Q: What does DFT-r2SCAN give for AlPb2NbO6 in Pmm2, orthorhombic?
A: The calculated lowest direct band-gap energy E_dir is 1.940 eV.

Task: estimate the HSE06@PBE result for CdMg3SSe3 in R3m, rhombohedral.
Answer: calculated lowest direct band-gap energy E_dir 3.015 eV

Q: What does PBE0@PBE give for Ga5AlN6 in P3m1, trigonal (uniaxial [11-20] strain of +1%, laterally clamped)?
A: The calculated lowest direct band-gap energy E_dir is 4.048 eV.

Task: estimate the HSE06@PBE result for tetragonal lithium indium oxide.
Answer: calculated lowest direct band-gap energy E_dir 4.056 eV

Q: What does HSE06@PBE give for SrAlGeH in P3m1?
A: The calculated lowest direct band-gap energy E_dir is 1.750 eV.

Q: What does DFT (LDA) give for PbCdSe2 in R3m, rhombohedral?
A: The calculated lowest direct band-gap energy E_dir is 1.581 eV.

Task: estimate the AM05 result for La2YAl3O9 in P-3m1, trigonal (under uniaxial strain of -0.8% in the [11-20] direction).
Answer: calculated lowest direct band-gap energy E_dir 3.362 eV

Task: estimate the DFT-HSE06 result for silica in Pna21, orthorhombic (+2.25% [100]/[010] shear strain).
Answer: calculated lowest direct band-gap energy E_dir 7.431 eV
Measurements on unstrained SiO2 (P42/mnm) find an optical gap of 8.75 eV (single crystal, 290 K, optical absorption threshold).

Task: estimate the GW (G0W0@PBE) result for ZrHfO4 in I-4m2, tetragonal (+3% (001) biaxial strain, out-of-plane dimension fixed).
Answer: calculated lowest direct band-gap energy E_dir 5.802 eV

Task: estimate the DFT (LDA) result for MgCdZn2O4 in P3m1, trigonal.
Answer: calculated lowest direct band-gap energy E_dir 0.513 eV

Task: estimate the GLLB-SC result for Zn2SSe in P63mc, hexagonal.
Answer: calculated lowest direct band-gap energy E_dir 2.448 eV

Task: estimate the DFT-HSE06 result for Cs2Ge2Cl3Br3 in P-4m2, tetragonal (at 2 gigapascals).
Answer: calculated lowest direct band-gap energy E_dir 0.990 eV

Task: estimate the DFT-PBEsol result for SrPbTi2O6 in P4/mmm, tetragonal (+2.25% (001) biaxial strain, out-of-plane dimension fixed).
Answer: calculated lowest direct band-gap energy E_dir 1.938 eV

Task: estimate the PBE0@PBE result for cubic barium zirconate (under uniaxial strain of -1.2% in the [001] direction).
Answer: calculated lowest direct band-gap energy E_dir 5.938 eV
Experiment gives unstrained BaZrO3 (cubic perovskite, Pm-3m) a smallest direct gap of 4.86 eV (UV-visible transmittance).

Task: estimate the DFT-HSE06 result for Si3GeSn2 in Imm2 (remark: doubtful: the step to a band edge, which was taken from another method's bands, may not hold here).
Answer: calculated lowest direct band-gap energy E_dir 0.841 eV

Q: What does DFT-PBEsol give for BaSnTi2O6 in Pmm2, orthorhombic?
A: The calculated lowest direct band-gap energy E_dir is 1.265 eV.